Relaxed structures from a DFT study of Cr on Ti's site in PbTiO3 (P4mm)

They can include metastable forms and reference structures, such as a clean host or a free molecule. Learned potentials proposed many of the starting structures, and made any amorphous part.

A periodic cell (CrO36Pb12Ti11, charge +2), relaxed in DD-RSH-CAM with forces of up to 0.18 eV/Å left:
60
Lattice="7.6846 -3.8423 4.4826 3.8423 7.6846 -4.4826 -3.8423 7.6846 4.4826" pbc="T T T"
Pb 3.861 7.702 -4.334
O 3.861 5.786 -2.816
Ti 5.757 5.768 -2.331
O 1.948 1.937 -0.675
O 1.964 5.753 -0.639
O 5.762 5.77 -0.629
O 1.945 9.6 -0.635
Pb 0.015 3.828 0.15
Pb 0.002 11.539 0.149
Pb 3.828 3.822 0.176
Pb 7.683 3.843 0.166
Pb 3.799 7.633 0.192
Pb 7.728 7.643 0.197
Pb 0.005 7.673 0.154
Pb 3.799 11.575 0.19
O 0.102 1.919 1.648
O 3.732 1.924 1.648
O 0.016 9.606 1.65
O 5.738 0.013 1.677
O 1.917 0.103 1.662
O 7.671 1.933 1.71
O 1.918 3.741 1.655
O 5.736 3.834 1.684
O 9.628 3.854 1.683
O 0.009 5.734 1.666
O 3.824 5.741 1.675
O 7.697 5.754 1.706
O 1.924 7.664 1.714
O 5.749 7.685 1.704
O 3.843 9.602 1.695
O 1.924 11.548 1.704
Cr 1.92 1.92 2.096
Ti 5.778 1.919 2.144
Ti 9.627 1.923 2.134
Ti 1.904 5.758 2.149
Ti 5.75 5.765 2.148
Ti 9.616 5.753 2.146
Ti 1.925 9.61 2.151
Ti 5.755 9.606 2.202
O 1.928 1.923 3.643
O 5.773 -1.911 3.843
O 5.759 1.915 3.846
O 1.914 5.741 3.85
O -1.899 5.762 3.836
O 5.746 5.748 3.858
O 1.895 9.62 3.861
O 5.764 9.614 3.906
Pb -0.016 7.706 4.637
Pb 3.825 7.691 4.646
Pb 3.878 3.875 4.675
O 5.773 -0.019 6.149
O 5.763 3.836 6.142
O 3.836 5.766 6.135
O 5.77 7.698 6.145
O 3.828 1.903 6.167
O 1.907 3.833 6.177
O -0.017 5.777 6.152
Ti 5.761 1.918 6.611
Ti 1.916 5.761 6.615
Ti 5.782 5.777 6.594
